| Formula | Space group | Functional | R2SCAN gap with the coupling [eV] | observed |
|---|---|---|---|---|
| Tl2HgBr8 | C2/m | r2SCAN with spin–orbit coupling | 1.46 | - |
| MgCd3Te4 | I-42m | r2SCAN with spin–orbit coupling | 1.43 | - |
| NaLi3BaB6O12 | R-3 | r2SCAN with spin–orbit coupling | 5.97 | - |
| Ra2AtBrF2 | P4mm | r2SCAN with spin–orbit coupling | 3.65 | - |
| HgCd2SeS2 | Cmc21 | r2SCAN with spin–orbit coupling | 0.83 | - |
| YSeF | P63/mmc | r2SCAN with spin–orbit coupling | 2.11 | - |
| BiVO4 | Cmcm | r2SCAN with spin–orbit coupling | 2.15 | - |
| Sr4TiN4 | P-1 | r2SCAN with spin–orbit coupling | 1.42 | - |
| K3TlF4 | Amm2 | r2SCAN with spin–orbit coupling | 3.60 | - |
| Ba3Sc2O5I2 | I4/mmm | r2SCAN with spin–orbit coupling | 3.76 | - |
| K5CuTeS2 | P4/mmm | r2SCAN with spin–orbit coupling | 1.85 | - |
| Cs4Zn2PbGe | Amm2 | r2SCAN with spin–orbit coupling | 0.60 | - |
| beta-SiB3 | - | r2SCAN with spin–orbit coupling | 1.54 | band gap = 2.0 eV (diffuse reflectance) |
| CsPaCl14 | P1 | r2SCAN with spin–orbit coupling | 1.76 | - |
| Cu6TaVTe8 | P-4m2 | r2SCAN with spin–orbit coupling | 0.75 | - |
| SrTe3 | P-421m | r2SCAN with spin–orbit coupling | 0.88 | - |
| Li7O2Cl3 | I4/mmm | r2SCAN with spin–orbit coupling | 5.79 | - |
| Li4P2O7 | P-1 | r2SCAN with spin–orbit coupling | 6.49 | - |
| K7BaLu2B15O30 | R32 | r2SCAN with spin–orbit coupling | 4.78 | - |
| BaCuP | I41md | r2SCAN with spin–orbit coupling | 0.38 | - |
| Ba7B4S13 | C2/c | r2SCAN with spin–orbit coupling | 2.75 | - |
| Cs2NaRhCl6 | Fm-3m | r2SCAN with spin–orbit coupling | 1.64 | - |
| La3YV4O16 | C222 | r2SCAN with spin–orbit coupling | 3.42 | - |
| beta-PdCl2 | - | r2SCAN with spin–orbit coupling | 1.28 | - |